First-principles data

1. K3MgCoBiO6 (space group C2): r2SCAN+rVV10 (remark: doubtful: it includes the strain energy of another functional's geometry) ΔHf -1.7 eV atom⁻¹
2. NiAg4 (space group I4/m): WC volume 16 Å³/atom
3. CuAu-ordered CuInS2 (space group P-4m2): DFT-LDA (remark: without LO-TO splitting) maximum zone-center phonon frequency (no LO-TO splitting) 319 1/cm [experimental value: CuInS2 (I-42d): highest zone-centre phonon = 328 cm⁻¹ (infrared spectroscopy)]
4. NaCl2F (space group P4/mmm): r2SCAN meta-GGA (remark: without LO-TO splitting) maximum zone-center phonon frequency (no LO-TO splitting) 484 1/cm